DFT results

orthorhombic HfTi<sub>3</sub>Si<sub>4</sub> in #47, under biaxial strain of +4.5% in the (001) plane; DFT (LDA); density of states within about 0.2 eV of the Fermi energy: 0.626 states/eV per atom
PdPtSi2 in P21/m; revTPSS; density of states within about 0.2 eV of the Fermi energy: 0.266 states/eV per atom
tetragonal Ti<sub>2</sub>MoW<sub>3</sub>Al<sub>10</sub> in #99; PET-MAD-S 1.6 (machine-learned potential); lowest ω<sub>opt</sub>(Γ) (< 0 if imaginary): 59.41 cm^-1
rhombohedral YSc<sub>2</sub>Al<sub>2</sub>N<sub>5</sub> in #160, pressure: 3 GPa; DFT-PBE; change in cell volume: -1.445 %
tetragonal niobium(V) oxide (Nb<sub>2</sub>O<sub>5</sub>) in #139; HSE06@PBE; calculated bandgap energy: 2.9 eV; vs experiment: Nb2O5 (amorphous): band gap = 3.4 eV
cubic TlO<sub>4</sub>Cl in #216, under biaxial strain of +1.5% in the (110) plane; DFT (LDA); strain energy: 1.026 meV per atom; direction-averaged in-plane stress σ<sub>ip</sub> (positive for tension): 0.633 GPa
Ge<sub>2</sub>SSe, two-dimensional structure; DFT (LDA); average in-plane Young's modulus Y<sub>2D</sub>: 42.73 N/m
hexagonal WMoTe<sub>4</sub> in #187, under biaxial strain of -1.5% in the (0001) plane; rev-vdW-DF2; average electron effective mass: 0.42 m0
tetragonal SrBaZr<sub>2</sub>O<sub>6</sub> in #121; DFT-r2SCAN; calculated bandgap energy: 4.0 eV
monoclinic GaAlNSb in #8; PET-MAD-S 1.6 (machine-learned potential) (remark: without LO-TO splitting); highest optical phonon frequency at Γ: 836 cm^-1
Ni6BSi2 in P-62m; DFT-r2SCAN; average volume per atom: 10 A^3/atom; vs experiment: volume = 10.38 Å³/atom (diffraction)
3R-MoS2 in R3m; SevenNet-l3i5+D3(BJ) (machine-learned potential); average volume per atom: 17 A^3/atom; vs experiment: volume = 17.61 Å³/atom (diffraction)
MnFeCoNi5 in Pmm2; DFT-PBEsol; unit-cell parameter a: 3.478 Å; cell length b: 3.530 Å; unit-cell parameter c: 6.970 Å; calculated density: 8.987 g/cc; mean NN distance: 2.449 Å; minimum distance from Mn to its nearest neighbors: 2.478 Å
rhombohedral Ga<sub>3</sub>AlO<sub>6</sub> in #146, under biaxial strain of -1% in the (0001) plane; DFT (LDA); harmonic mean of the directional hole effective masses: 1.343 m0; strain energy: 2.998 meV per atom; direction-averaged in-plane stress σ<sub>ip</sub> (positive for tension): -5.261 GPa
NiAs-type chromium antimonide, pressure: 10 GPa; MACE-MPA-0 (machine-learned potential) (remark: without LO-TO splitting); highest optical phonon frequency at Γ: 256 cm^-1
cubic Cu<sub>3</sub>SbS<sub>4</sub> in #217; DFT-PBEsol; formation energy from the elements: 0.3 eV atom⁻¹; vs experiment: Cu3SbS4 (I-42m): formation enthalpy = -248 kJ/mol, or -0.321 eV/atom (powder, 298 K, EMF)
TiWAl2 in I4/mmm; EAM (force field) (remark: without LO-TO splitting); highest optical phonon frequency at Γ: 282 cm^-1
trigonal Cs<sub>2</sub>AgGaCl<sub>6</sub> in #164, uniaxial [0001] strain of +2.4%; HSE06@PBE; calculated bandgap energy: 3.9 eV
tetragonal MgSn<sub>7</sub>O<sub>8</sub> in #107, shear strain of +1.8% between the [100] and [001] directions; MACE-MPA-0+D3(BJ) (machine-learned potential); strain energy: 0.335 meV per atom; tangential stress: 0.332 GPa
LiAg2Sn in Pm-3m; DFT-PBEsol; formation energy from the elements: -0.2 eV atom⁻¹
Li4Cd2CS2 in P4/mmm; DFT-PBE; density of states within about 0.2 eV of the Fermi energy: 0.293 states/eV per atom
trigonal Mg<sub>2</sub>AsI in #156, under biaxial strain of -1.5% in the (10-10) plane; DFT-PBEsol; calculated bandgap energy: 1.6 eV
Ni3Sn4 in C2/m, -3% biaxial strain in the (100) plane; DFT-PBEsol; unit-cell parameter a: 12.42 Å; cell length b: 3.913 Å; unit-cell parameter c: 5.032 Å; calculated density: 9.093 g/cc; mean NN distance: 2.532 Å; minimum distance from Ni to its nearest neighbors: 2.502 Å; vs experiment: Ni3Sn4 (C2/m): a = 12.214, b = 4.06, c = 5.219 Å (diffraction, on the paper's own axes); unstrained Ni3Sn4 (C2/m): density = 8.65 g/cm³ (298 K)
spinel iron chromium sulfide, under biaxial strain of -1.5% in the (001) plane, other dimensions fixed; PET-OMat-S (machine-learned potential) (remark: not the ground state); strain energy: 3.972 meV per atom; direction-averaged in-plane stress σ<sub>ip</sub> (positive for tension): -2.286 GPa